Computed values

cristobalite-type boron phosphate (I-4) by RPBE -> calculated band-gap energy 7.71 eV
BiCuSeO (P4/nmm), (100) surface, 7.7 Å film by hybrid DFT (HSE06) -> calculated band-gap energy 1.26 eV; vs measured: bulk BiCuSeO (ZrCuSiAs type, P4/nmm): band gap 0.8 eV
BaSrBiCl (P4/mmm), (110) surface, 6.6 Å film by hybrid DFT (HSE06) -> calculated band-gap energy 1.26 eV
monoclinic ordered SnS0.5Se1.5 (P21/m) by rev-vdW-DF2 -> calculated band-gap energy 0.47 eV
orthorhombic TiWO4 (100) (Imm2), 4.0 Å thick film by DFT (r2SCAN) -> calculated band-gap energy 0.73 eV
tetragonal InNi2La2 (100) (P4/mbm), 15.0 Å thick film by DFT (r2SCAN) -> calculated band-gap energy 0.00 eV; vs measured: bulk InNi2La2 (P4/mbm): band gap 0 eV (a metal, no gap)
monoclinic ordered GeS0.5Te0.5 (010) (Cm), 11.9 Å thick film by hybrid DFT (HSE06) -> calculated band-gap energy 1.09 eV
orthorhombic VTaO5 (100) (Pmn21), 9.4 Å thick film by HSEsol -> calculated band-gap energy 3.03 eV
tetragonal potassium pentafluoroaluminate (K2AlF5) (P4/mmm) by DFT (PBE) -> calculated band-gap energy 6.56 eV
trigonal ordered Cd0.5Hg0.5Te (11-20) (P3m1), 11.7 Å thick film by hybrid DFT (HSE06) -> calculated band-gap energy 1.51 eV
tetragonal CdSiBi2 (110) (I-42d), 6.9 Å thick film by HSEsol -> calculated band-gap energy 0.27 eV
rhombohedral In2AlScO6 (R3) by DFT (PBE) -> calculated band-gap energy 2.44 eV